formula	symmetry	system	method	remark	result	experiment
Mo4AlGeC2	P-6m2	-1.2% biaxial strain in the (10-10) plane	r²SCAN	-	volume 13.1 Å³/atom	-
Nd2Co2Al	Immm	at 20 GPa	PBEsol	-	lattice constant a 4.087 Å; lattice constant b 5.189 Å; lattice constant c 7.131 Å; density 9.516 g/cm³; mean distance to the nearest neighbour 2.474 Å; shortest distance from Co to its first shell of neighbours 2.424 Å	-
SnTiVN4	Cmc21	-	HISS	-	density of states within about 0.4 eV of the Fermi level 0.108 states/eV per atom	-
Mn3FePt4	P4/mmm	-	r²SCAN	not the ground state	transverse speed of sound in a polycrystal 2.381 km/s; elastic Debye temperature 323.5 K	-
skippenite (Bi2Se2Te)	R-3m	-	HSEsol	-	calculated smallest direct gap 1.261 eV; median energy of the optical transitions 2.784 eV	Bi2Se2Te (alloy, R-3m): band gap = 0.25 eV (ARPES at 10-80 K)
Sr2CoPd3Al4	P-4m2	on the lattice of Sr2CoPd3Ga4	LDA	-	density of states within about 0.2 eV of the Fermi level 0.623 states/eV per atom; largest spin moment on one atom 0.000 μB	-
Sc4AlSiNO8	P21/c	-	PBEsol	-	density 3.665 g/cm³; mean distance to the nearest neighbour 1.850 Å; lattice constant a 7.062 Å; lattice constant b 9.822 Å; lattice constant c 10.40 Å; β of the conventional cell 108.7 °	-
Cu3TeS3F	R3m	-	PBEsol	without LO-TO splitting	top optical phonon 354 cm-1	-
copper zinc silicon selenide (Cu2ZnSiSe4)	Pmn21	at 1 GPa	r²SCAN	-	calculated smallest direct gap 0.987 eV	Cu2ZnSiSe4 (wurtz-stannite, Pmn21) at ambient pressure: smallest direct gap = 2.35 eV (300 K)
Y2Co5P2	P4/mmm	-	PBEsol+DMFT	-	largest lasting moment of a d shell in the paramagnet 0.488 μB; largest instantaneous moment of a d shell 1.470 μB; mass enhancement of the quasiparticles 1.601	-
PbAl2HfO6	Amm2	-	r²SCAN	-	calculated band gap 3.97 eV	-
C3H6CrN2O6	P21/m	-	LDA	-	calculated band gap 1.34 eV	-
Cu4SnSb	P4mm	-	PBEsol	-	density of states within about 0.2 eV of the Fermi level 0.287 states/eV per atom; shear modulus (Hill average) 42.55 GPa; Young's modulus (Hill average) 112.9 GPa; elastic constant C11 159.2 GPa; elastic constant C12 66.60 GPa; elastic constant C13 86.00 GPa	-
Sr2RhCdN	P4/mmm	-	r²SCAN	-	density of states within about 0.2 eV of the Fermi level 0.370 states/eV per atom	-
BaCrF6	Fm-3m	-	r²SCAN	-	net moment 0.25 μB/atom	-
Tl2VSCl5	I4mm	-	PET-OMat-S (machine-learned potential)	-	volume 27.5 Å³/atom	-
Ba2BiTaO6	R-3	at 2 GPa	evGW0@PBEsol	-	onset of strong absorption (10 per μm) 4.247 eV; reflectance at 589 nm 14.77 %; refractive index at 589 nm 2.249; extinction coefficient at 589 nm 0.000; refractive index at 193 nm 2.764; extinction coefficient at 193 nm 1.332	-
Si5Se6	C2/m	-	BLYP	doubtful: it includes the strain energy of another functional's geometry	energy of formation 0.10 eV/atom	-
Ga2AlN2As	P63mc	-	rev-vdW-DF2	-	density of states within about 0.4 eV of the Fermi level 0.181 states/eV per atom	-
SrCaPt4Sb4	P4mm	+4.5% biaxial strain in the (001) plane	WC	doubtful	density of states within about 0.2 eV of the Fermi level 0.521 states/eV per atom	-
C3I3P3	R-3c	at 3 GPa	PET-OMat-S+D3(BJ) (machine-learned potential)	-	volume 22.0 Å³/atom	-
Hg6TeS3Se2	-	2D sheet, +2.4% biaxial strain in its plane	SCAN	-	hole mass (harmonic mean over directions) 0.246 m_e	-
VO2	I41/amd	-	PBEsol	-	net moment 0.33 μB/atom	-
HfZr4Zn5	P4/mmm	+1.6% uniaxial strain along [100]	HSEsol+SOC	-	density of states within about 0.2 eV of the Fermi level 0.188 states/eV per atom	-